BaSrHf2O6 (P4/mmm) was studied in SevenNet-l3i5+D3(BJ) (machine-learned potential), where its atomic volume equals 14.3 Å^3/atom. cubic Fe2O3 (No. 206) was studied in DFT (LDA), where its atomic volume equals 9.1 Å^3/atom. Experiment gives Fe2O3 (R-3c) a volume of 10.06 Å³/atom (diffraction). Within DFT-PBEsol, tetragonal SrMoS4 (No. 141) is found to have an atomic volume of 28.1 Å^3/atom. hexagonal Fe2Ag3Ge (No. 194) was studied in SevenNet-l3i5 (machine-learned potential), where its atomic volume equals 16.9 Å^3/atom. Within SevenNet-l3i5 (machine-learned potential), triclinic HgGa2Te2Se2 (No. 1) is found to have an atomic volume of 30.7 Å^3/atom. rhombohedral Zn3In2Se6 (No. 146) was studied in DFT-PBEsol, where its atomic volume equals 25.0 Å^3/atom. Within DFT (r2SCAN), Ruddlesden–Popper Sr3Ti2O7 (No. 139) is found to have an atomic volume of 13.0 Å^3/atom. When Sr3Ti2O7 (I4/mmm) is measured, the volume is 12.92 Å³/atom (diffraction). Within rev-vdW-DF2, MoTe2 (P21/m) (at 2 GPa) is found to have an atomic volume of 24.4 Å^3/atom. In experiments on MoTe2 (P63/mmc) at ambient pressure, the volume is 24.96 Å³/atom (diffraction). orthorhombic Fe6Pt5Ni (No. 71) (-1% biaxial strain in the (100) plane) was studied in EAM (force field), where its atomic volume equals 12.4 Å^3/atom. orthorhombic NaCuIn2Se4 (No. 40) was studied in PBEsol+D3(BJ), where its atomic volume equals 25.3 Å^3/atom. Within DFT-PBEsol, tetragonal Ag12Sn2BiPb (No. 139) is found to have an atomic volume of 18.8 Å^3/atom. orthorhombic MgRu2P (No. 63) was studied in DFT (r2SCAN), where its atomic volume equals 14.3 Å^3/atom. Within HSE12s+SOC, PdSn6 (P4/mmm) is found to have an atomic volume of 25.3 Å^3/atom. orthorhombic Ga2AlN2P (No. 44) was studied in GAM, where its atomic volume equals 14.4 Å^3/atom. scheelite LuNbO4 (I41/a) was studied in DFT (r2SCAN), where its atomic volume equals 11.9 Å^3/atom. Within DFT-PBEsol, rhombohedral CrNbO3 (No. 167) is found to have an atomic volume of 11.4 Å^3/atom. monoclinic In2AlPAs2 (No. 6) (+2% uniaxial strain along [001]) was studied in DFT (r2SCAN), where its atomic volume equals 25.9 Å^3/atom. Within mBEEF, tetragonal Y2AgCd (No. 123) (+2.4% biaxial strain in the (001) plane) is found to have an atomic volume of 25.8 Å^3/atom. Within hybrid DFT (HSE06), hexagonal ScTl3C3 (No. 194) is found to have an atomic volume of 16.6 Å^3/atom. Within DFT (r2SCAN), tetragonal Co2Pt3Ni2 (No. 107) is found to have an atomic volume of 12.9 Å^3/atom. Fe3Al (Fm-3m) was studied in PET-OMat-S (machine-learned potential), where its atomic volume equals 11.7 Å^3/atom. monoclinic Ru2Hf2C3 (No. 12) was studied in DFT (r2SCAN), where its atomic volume equals 12.4 Å^3/atom. tetragonal MgZrCoRh (No. 111) was studied in r2SCAN+rVV10, where its atomic volume equals 15.3 Å^3/atom. MoWCoNi2Si4 (C2) (at 12 GPa) was studied in hybrid DFT (HSE06), where its atomic volume equals 13.0 Å^3/atom.